With HSE06+D3(BJ), we obtain for C₁₂H₁₂Br₂Cl₂AuN₂ (P1̄, triclinic) (uniaxially strained by +2.4% along [100]) a calculated E_gap of 0.00 eV.

With DFT (LDA), we obtain for HfV₂Se₆ (C2/m, monoclinic) a magnetic moment per atom of 0.22 μB/atom.

Calculations on Co2Hf3Ge4 (C2/m) with PET-OMat-S (machine-learned potential) yield a wavenumber of the lowest-lying optical phonon at the Brillouin zone centre (negative if imaginary) of 60.83 1/cm.

With DFT-r2SCAN, we obtain for tungsten trioxide (P4/nmm, tetragonal) an average volume per atom of 14.0 Å³ per atom. In the lab, it shows a volume of 13.83 Å³/atom (diffraction).

With PET-MAD-S 1.6 (machine-learned potential), we obtain for CdZn₅SSe₅ (P3m1, trigonal) a C44 of 21.60 GPa, a ν (Hill average) of 0.311, a polycrystalline P-wave velocity of 4.281 km/s, a speed of sound (shear waves, polycrystal) of 2.240 km/s and a Debye temperature from elastic constants of 261.6 K.

Calculations on WPt₄ (I4/m, tetragonal) with PET-OMAD-S (machine-learned potential) yield an E_f of -0.31 eV per atom.

With DFT-HSE06, we obtain for Au₄Si (I4/m, tetragonal) an average volume per atom of 17.2 Å³ per atom.

With DFT-r2SCAN, we obtain for LiBa₂RuO₆ (Fm3̄m, cubic) a Debye temperature from elastic constants of 401.6 K.

Calculations on VHfTaTe6 (R3) with rev-vdW-DF2 yield a density of states within about 0.2 eV of the Fermi energy of 0.531 states/eV per atom, a spin polarization ratio near the Fermi energy of 18.18 % and a largest atomic spin magnetic moment of 1.566 Bohr magnetons.

With DFT-r2SCAN, we obtain for Sr₂Ti₂Sb₂OF₂ (I4/mmm, tetragonal) (biaxially strained by +2.25% in the (001) plane) (remark: without LO-TO splitting) a highest-frequency Γ mode without LO–TO splitting of 383 1/cm.

With PET-MAD-S 1.6+D3(BJ) (machine-learned potential), we obtain for antimony selenoiodide (Pnma, orthorhombic) (biaxially strained by +2.25% in the (001) plane, cell otherwise fixed) an energy difference ΔE with respect to the unstrained lattice of 4.701 meV atom⁻¹ and a mean in-plane normal stress in the tension-positive convention of 0.979 GPa.

Calculations on Ga₇P₂As₃Sb₂ (R3m, rhombohedral) with DFT-r2SCAN yield a ρ of 5.098 g/cm^3, a mean NN distance of 2.442 Å, a lattice parameter a of 4.059 Å, a c lattice constant of 69.74 Å and a Ga-site bond length averaged over the 4 nearest neighbours of 2.489 Å.

Calculations on Sn₈GePb₇ (P4̄, tetragonal) (biaxially strained by -1.6% in the (110) plane) with DFT-r2SCAN yield an average volume per atom of 36.7 Å³ per atom.

With PET-OMAD-S (machine-learned potential), we obtain for Pd₅Pt₄ (C2/m, monoclinic) an E_f of -0.04 eV per atom.

Calculations on TaCo₂Pd (Pmmn, orthorhombic) with DFT-PBEsol yield an average volume per atom of 12.8 Å³ per atom.

With DFT-HSE06, we obtain for Sr₃MgFe₂O₉ (P3̄m1, trigonal) a magnetic moment per atom of 0.00 μB/atom.

With DFT (LDA), we obtain for Ca2MgTe3 (Immm) (remark: doubtful) an electron effective mass of 0.33 m_e.

With BEEF-vdW, we obtain for V₃NiN (Pm3̄m, cubic) an average volume per atom of 11.7 Å³ per atom.

Calculations on Mn₄SSe₂Te (Pmm2, orthorhombic) (pressurized to 2 GPa) with DFT-PBEsol yield an average volume per atom of 23.3 Å³ per atom.

With rev-vdW-DF2, we obtain for Sn3S2SeTe3 (R3) an E_f of -0.21 eV per atom.

With PBEsol+D3, we obtain for C₆H₆BrN (P2₁/m, monoclinic) (pressurized to 3 GPa) (remark: doubtful) a hole conductivity effective mass (directional harmonic mean) of 3.056 m_e.

With rSCAN, we obtain for Rb4PtAs2 (R-3m) a density of states within about 0.2 eV of the Fermi energy of 0.960 states/eV per atom.

Calculations on C₁₆H₁₀HgN₄O₂ (P1̄, triclinic) (pressurized to 1 GPa) with HSE06+D3(BJ) yield an electron effective mass of 0.80 m_e.

Calculations on L12 FePd₃ (Pm3̄m, cubic) with DFT-r2SCAN yield a magnetic moment per atom of 1.11 μB/atom. When FePd3 (Pm-3m) is measured, the saturation moment per atom is 1.147 μB (experimental moment per unit cell).